Simulation summary

formula, symmetry, system, functional, remark, result, lab value
AgH3NBr, P21/m, "(010)-oriented surface, 14.8 Å film", rev-vdW-DF2, -, conduction band minimum below the vacuum level 3.00 eV, -
Al3AsSb2, P63mc, -, rSCAN, -, hole conductivity effective mass (directional harmonic mean) 0.254 m0, -
NaO3 (sodium ozonide), Imm2, "(010)-oriented surface, 10.8 Å film", r2SCAN meta-GGA, -, electronic density of states near the Fermi level (within about 0.2 eV) 0.346 states/eV per atom, -
AgAuAl2O4, P-6m2, "(11-20)-oriented surface, 4.3 Å film", vdW-DF-C09, doubtful: it includes the strain energy of another functional's geometry, γ_surf 1.92 J/m2, -
K2TiFeO6, P4mm, -, PBEsol+DMFT, -, maximum dynamically screened moment of a d shell in the paramagnetic state 2.644 Bohr magnetons; largest unscreened (instantaneous) d-shell local moment 2.968 Bohr magnetons, -
Ba2ZrSnO6, Fm-3m, -, r2SCAN meta-GGA, -, theoretical width of the largest electronic gap close to E_F 4.790 eV; theoretical energy separation between the highest filled and lowest empty states 4.790 eV, "BaZr0.5Sn0.5O3 (alloy, Pm-3m): band gap 4.2 eV (UV-vis diffuse reflectance at room temperature)"
Mn4RhCo3, I4/mmm, "(100) surface, 8.1 Å film", r2SCAN meta-GGA, -, γ_surf 2.23 J/m2, -
Sr2MgPt2Sn3, Cm, "(010) surface, 8.8 Å film", HSE06 hybrid DFT, -, electron work function 3.71 eV, -
Ba2Mg3Zn, R-3m, "neutral H interstitial, 24-atom cell", HSE06 hybrid DFT, -, electronic density of states near the Fermi level (within about 0.4 eV) 0.734 states/eV per atom, -
Y3C, -, "slab cut parallel to the (11-20) plane, about 7 Å thick, with La for the outermost Y", HISS+SOC, -, electronic density of states near the Fermi level (within about 0.2 eV) 0.617 states/eV per atom, -
SrAgCu, I-4m2, "(100)-oriented surface, 4.3 Å film", r2SCAN meta-GGA, -, γ_surf 0.81 J/m2, -
Sc3S2, R-3m, "(11-20)-oriented surface, 3.6 Å film", DFT-LDA, doubtful: it includes the strain energy of another functional's geometry, γ_surf 1.44 J/m2, -
YCuO3, Pnma, "Y-site Ca, 1 in 8", r²SCAN+D3(BJ)-ATM, -, theoretical energy separation between the highest filled and lowest empty states 0.000 eV, -
SrIr2Si2, I4/mmm, "(100) surface, 8.2 Å film", BLYP, -, electron work function 3.33 eV, -
CdZn2STe2, P3m1, -, Stillinger-Weber (force field), -, lowest zone-center optical phonon frequency (negative if imaginary) 53.87 cm^-1, -
Ti3TaC2, R-3m, "neutral Xe interstitial, 24-atom cell, from the pure elements", TPSS, doubtful: it includes the strain energy of another functional's geometry, defect formation enthalpy ΔH_f 9.12 eV, -
ZrHg, P4/mmm, -, DFT (PBEsol), -, theoretical band-gap energy 0.00 eV, -
Zr2TiSnO8, Pmma, -, HSE06 hybrid DFT, -, average volume per atom 12.0 Å^3/atom, -
Mg2Sc3Hf, P4/mmm, -, rev-vdW-DF2, -, electronic density of states near the Fermi level (within about 0.4 eV) 1.158 states/eV per atom, -
SiCo3Ge2, P6/mmm, -, r²SCAN+rVV10, doubtful, electronic density of states near the Fermi level (within about 0.4 eV) 0.481 states/eV per atom, -
graphite (carbon), P63/mmc, "Cl on a lattice site (site 1 of 2), 1 in 48", rVV10, doubtful: the cell's symmetry or starting geometry may have kept it from a lower structure, ΔE_sub 9.93 eV, -
AuCoS2, R-3m, "(10-10)-oriented surface, 3.8 Å film", DFT (PBEsol), -, electron work function 5.48 eV, -
CaZn3Ga, I4mm, "(100)-oriented surface, 8.3 Å film", SCAN+rVV10, -, electron work function 3.56 eV, -
Ba2Cu4SnGe3, C222, "Bi substituting for Ge (4-fold site), 1 in 9", DFT (PBEsol), -, ΔE_sub 0.08 eV, -
IrRhAl4, C2/m, -, DFT (PBEsol), -, lowest zone-center optical phonon frequency (negative if imaginary) 109.6 cm^-1, -
ZnAlGaSeTe3, P1, -, PBEsol+D3(BJ), -, CBM effective mass 0.35 m0, -
α-silver gallium oxide, -, "Ga-site Au, 1 in 7", DFT (PBEsol), -, theoretical energy separation between the highest filled and lowest empty states 0.063 eV, -
KVCl6, F-43m, -, DFT (PBEsol), without LO-TO splitting, maximum zone-center phonon frequency (no LO-TO splitting) 345 cm^-1, -
Bi2Te3, R3m, "sheet, 1 layer", r²SCAN+D4, -, cleaving energy 0.24 J/m2, -
Sr2CdO3, Immm, "neutral Cu interstitial, 30-atom cell", mBJ, -, theoretical width of the largest electronic gap close to E_F 2.892 eV; theoretical energy separation between the highest filled and lowest empty states 0.000 eV, -
Hf2S3Se, Pm, "neutral Se interstitial, 24-atom cell", HSE06+D3(BJ), -, theoretical width of the largest electronic gap close to E_F 1.483 eV; theoretical energy separation between the highest filled and lowest empty states 1.483 eV, -
MgS, P42/mnm, "(101) surface, 10.5 Å film", HSE12, -, conduction band minimum below the vacuum level 2.70 eV, -